Calculated properties

At the PET-MAD-S 1.6 (machine-learned potential) level, As_i^{0} in monoclinic La4BiAsSe2 (P2/m, #10) (32-atom supercell, elemental reference states) shows a defect formation enthalpy ΔHf of 1.68 eV.

At the r2SCAN meta-GGA level, Nb_Mo in rhombohedral ordered W0.875Mo0.125 (R-3m, #166) (substituted fraction x = 1/4) (remark: doubtful) shows a substitutional energy of -0.42 eV.

At the r2SCAN meta-GGA level, wolframite-type InTaO4 shows a volume of 12.2 Å^3/atom. As measured, it has a volume of 11.98 Å³/atom (diffraction).

According to r2SCAN+rVV10, a neutral Al vacancy (next to 10 Al) in LaPdAl11 (P-1) (26-atom cell) has a DOS within ~0.4 eV of EF of 0.401 states/eV per atom.